Calculated properties

Calculations on germania (GeO2) [I-4m2] with HSE06 yield a volume of 17.6 Å³ per atom. In the lab, GeO2 (P42/mnm) shows a volume of 9.20 Å³/atom (diffraction).

Calculations on CsNa2P [R-3m] with HSE06 yield a volume of 32.6 Å³ per atom.